CoNi3Si8 (Pm-3m, #221); DFT (PBE); cell volume per atom 13 Å3/atom
CaMg3Te8 (R-3, #148); r2SCAN meta-GGA; cell volume per atom 31 Å3/atom
CaBe2P2 (C2/m); DFT (PBE); cell volume per atom 16 Å3/atom
TiAl3O6 (R3, #146); SevenNet-l3i5 (machine-learned potential); cell volume per atom 9 Å3/atom
PdAuIn4Sb4 (C222, #21); MACE-MPA-0 (machine-learned potential); cell volume per atom 26 Å3/atom
zinc-blende GaAs (F-43m); DFT (PBE); cell volume per atom 24 Å3/atom [expt.: volume 22.59 Å³/atom (diffraction)]
zinc-blende titanium(IV) carbide; DFT (PBEsol); cell volume per atom 13 Å3/atom [expt.: TiC (Fm-3m): volume 10.13 Å³/atom (diffraction)]
HfZr2TiO8 (I-4); MACE-MPA-0+D3(BJ) (machine-learned potential); cell volume per atom 11 Å3/atom